{"formula": "Sn₂GeC", "sg": "#12", "xc": "SG4", "remark": "doubtful: it includes the strain energy of another functional's geometry", "formation enthalpy [eV per atom]": 0.52}
{"formula": "Pt8Cu3Ag", "sg": "P-4m2", "xc": "MACE-MPA-0 (machine-learned potential)", "formation enthalpy [eV per atom]": 0.17}
{"formula": "CdZn₅Te₆", "sg": "#8", "xc": "SevenNet-l3i5+D3(BJ) (machine-learned potential)", "formation enthalpy [eV per atom]": -0.38}
{"formula": "La2Sb", "sg": "I4/mmm", "measured": "formation enthalpy = -1.015 eV/atom (300 K, direct-reaction isoperibol calorimetry)", "xc": "r²SCAN", "formation enthalpy [eV per atom]": -1.08}